Compound & Symmetry & Case & Method & Result & experimental value \\
\hline
Sb2Pb2O7 & Fd-3m & -2% uniaxial strain along [110] & GGA-PBE & volume 14 Å³ per atom & unstrained Sb2Pb2O7 (Fd-3m): volume = 12.78 Å³/atom (diffraction) \\
Co$_{8}$SiGe$_{3}$ & P$\bar{6}$m2 & at p = 7.5 GPa & GGA-PBEsol & density of states within about 0.4 eV of the Fermi level 1.127 states/eV per atom & - \\
Bi2ScAlO6 & P4/mmm & - & GGA-PBEsol & volume 12 Å³ per atom & - \\
Sn$_{3}$P$_{4}$ & P6$_{3}$/m & - & GGA-PBEsol & density 3.955 g/cm³; mean distance to the nearest neighbour 2.516 Å; lattice constant a 10.70 Å; lattice constant c 4.067 Å; mean distance from the P site to its 3 nearest neighbours 2.534 Å & - \\
Se & P3121 & - & PBE+D3(BJ) & lattice constant a 4.057 Å; lattice constant c 5.131 Å; density 5.378 g/cm³; mean distance to the nearest neighbour 2.442 Å; shortest distance from Se to its first shell of neighbours 2.442 Å; longest distance from Se to its first shell of neighbours 2.442 Å & a = 4.36 Å (hexagonal, 298 K), density = 4810 kg/m³ (grey) \\
TiPtIr$_{2}$Si$_{4}$ & Pm & +1.5% uniaxial deformation along [001] & GGA-PBEsol & volume 15 Å³ per atom & - \\
1:2 ordered perovskite Sr$_{3}$NiTa$_{2}$O$_{9}$ & - & - & r²SCAN & largest spin moment on one atom 1.700 μB & - \\
V$_{6}$PtPd & P4/mmm & +0.5% isotropic strain within the (001) plane & MACE-MPA-0 (machine-learned potential) & volume 14 Å³ per atom & - \\
cubic indium nitride & - & - & PET-MAD-S 1.6 (machine-learned potential) & Vickers hardness (empirical estimate) 8.002 GPa; longitudinal speed of sound in a polycrystal 5.521 km/s; transverse speed of sound in a polycrystal 2.779 km/s; elastic Debye temperature 371.4 K & InN (P63mc): Vickers hardness = 11.2 GPa; InN (wurtzite, P63mc): Debye temperature = 660 K (calorimetric, calorimetry) \\
KH2PO3Te & Cm & +1.2% uniaxial strain along [010] & r²SCAN & electron effective mass 0.67 electron masses & - \\
LiMg2 & P-6m2 & - & GGA-PBEsol & volume 21 Å³ per atom & - \\
WCrO6 & P21 & +3.6% shear strain between [001] and [100] & GGA-PBEsol & energy relative to the unstrained cell 2.862 meV/atom; shear stress 1.958 GPa & - \\